crystal	space group	case	functional	remark	result	expt.
Ca2SnBiO6	R3	neutral Ca interstitial, 30-atom cell	LDA	doubtful: the average over energy may be far from the value at the Fermi level itself, and can even change the other way	density of states within about 0.4 eV of the Fermi level 0.095 states/eV per atom	-
tetragonal ordered Sr2.5Ca0.5Zn2 (110)	P4/mmm	film 5.4 angstroms in thickness	LDA	-	work function 1.4 eV	-
monoclinic ordered InP0.4As0.6 (100)	C2	film 9.5 angstroms in thickness	HISS	-	calculated smallest direct gap 1.618 eV	InP0.4As0.6 (alloy, F-43m): band gap 0.79 eV (film, 77 K, photoluminescence)
ordered W0.4Mo0.6Se2	-	sheet	PBEsol	-	electron affinity 3.7 eV	-
GaPO2S2	P1	neutral P-on-Ga antisite, 36-atom cell	SCAN+rVV10	-	calculated widest gap near the Fermi level 3.353 eV; calculated gap between filled and empty levels 3.353 eV	-
cubic Nb2MoCo	Fm-3m	niobium-site titanium, 1/16 substitution	PBEsol	-	lattice constant a 6.228 Å; mean distance from the doped site to its 8 nearest neighbours 2.682 Å; change in volume per atom -0.532 %	-
rhombohedral YAlCO	R-3m	carbon-site nitrogen, 1/8 substitution	r2SCAN	-	lattice constant a 3.438 Å; lattice constant c 30.94 Å; mean distance from the doped site to its 3 nearest neighbours 2.067 Å; change in volume per atom -1.232 %	-
rhombohedral Ga2PbBr6	R3	neutral vacant bromine site (site 2 of 2), 36-atom cell, μ_i = μ_i(pure element)	r2SCAN+D3(BJ)	-	formation energy 3.0 eV	-
tetragonal V2S	P4/nmm	sheet, N = 3 layers	LDA	-	density of states within about 0.2 eV of the Fermi level 0.752 states/eV per atom	-
orthorhombic LaAuCuGa2	Cmme	gold-site lithium, 1/6 substitution	AM05	-	density of states within about 0.4 eV of the Fermi level 0.569 states/eV per atom	-
monoclinic Cu2Ni3Pd2	Cm	-	r2SCAN	-	mean distance from Pd to its 12 nearest neighbours 2.606 Å; mean distance from Ni to its 12 nearest neighbours 2.579 Å	-
hexagonal Sc2NS	P6_3/mmc	neutral nitrogen-on-sulfur antisite defect, calculated in a cell of 32 atoms	r2SCAN	-	mean outward shift of the defect site's first shell of neighbours -0.193 Å; largest shift of a host atom 0.193 Å	-
FePt6Cu	P4/mmm	Zn substituting for Fe, 1 in 4	SevenNet-0 (machine-learned potential)	-	substitution energy -0.6 eV	-
orthorhombic In5GaAs3Sb3	Pmm2	indium-site tin (site 5 of 5), 1/10 substitution	PET-OMat-S (machine-learned potential)	-	substitution energy 0.4 eV	-
rhombohedral indium oxide (0001)	-	film 9.7 angstroms in thickness	PBEsol+D3(BJ)	-	ionization energy 6.2 eV	In2O3 (Ia-3): ionisation energy 8.15 eV
trigonal Cd3S2Te (11-20)	P3m1	film 8.5 angstroms in thickness	HSE06	-	calculated band gap 2.2 eV	-
A15 Ti3Au	-	gold-site silicon, 1/8 substitution	r2SCAN+SOC	doubtful: it includes the strain energy of another functional's geometry	substitution energy -0.2 eV	-
perovskite YGaO3 (100)	Pnma	film 8.3 angstroms in thickness	HSE06	-	calculated band gap 4.2 eV	-
orthorhombic ZrTi2GeO8	Cmm2	-	BEEF-vdW	doubtful: it includes the strain energy of another functional's geometry	formation energy -2.7 eV per atom	-
Pt9Pd2Zn	P4/mmm	neutral Zn vacancy, 48-atom cell, from the pure elements	r2SCAN	-	formation energy 2.2 eV	-
tetragonal MgNbGa2	P4/mmm	neutral vacant niobium site, 32-atom cell, μ_i = μ_i(pure element)	HSE06	doubtful: it includes the strain energy of another functional's geometry	formation energy -0.3 eV	-
monoclinic SrZnC2N4	P2_1/m	nitrogen-site sulfur (site 2 of 3), 1/16 substitution	PBEsol	-	substitution energy 2.2 eV	-
orthorhombic LaCrS3 (001)	Pnma	film 6.5 angstroms in thickness	HISS	-	ionization energy 5.5 eV	-
cubic Pd2P	Fm-3m	-	rev-vdW-DF2	-	density of states within about 0.2 eV of the Fermi level 0.695 states/eV per atom; mean Fermi velocity 5.589 10⁵ m/s	-
tetragonal HfRh4Ga3	P4/mmm	-	SOGGA	-	density of states within about 0.4 eV of the Fermi level 0.370 states/eV per atom	-
monoclinic Cd4Hg3Te7	C2	cadmium-site aluminum (site 3 of 4), 1/8 substitution	HSE06	doubtful: it includes the strain energy of another functional's geometry	substitution energy 1.1 eV	-
rhombohedral La2FeSnO6	R-3	lanthanum-site zirconium, 1/6 substitution	HSE12s	not the ground state	calculated gap between filled and empty levels 2.754 eV; net spin moment of the cell 13 μB; largest spin moment on one atom 4.265 μB	-
monoclinic SrLaCuTe3	P2_1/m	-	r2SCAN	-	volume 34 Å³ per atom	-
tetragonal In2Ga3As4Sb	I-4m2	neutral lithium at an interstitial site, 30-atom cell, μ_i = μ_i(pure element)	r2SCAN	-	formation energy 0.1 eV	-
Mo3ReS4Se4	Imm2	-	r2SCAN+rVV10	-	density of states within about 0.4 eV of the Fermi level 0.228 states/eV per atom	-
tetragonal Cu8P (100)	I4/mmm	film 7.6 angstroms in thickness	r2SCAN	-	density of states within about 0.2 eV of the Fermi level 0.232 states/eV per atom	-
VSiSb	P4/nmm	neutral V vacancy, 24-atom cell	r2SCAN	-	mean outward shift of the defect site's first shell of neighbours -0.023 Å; largest shift of a host atom 0.105 Å	-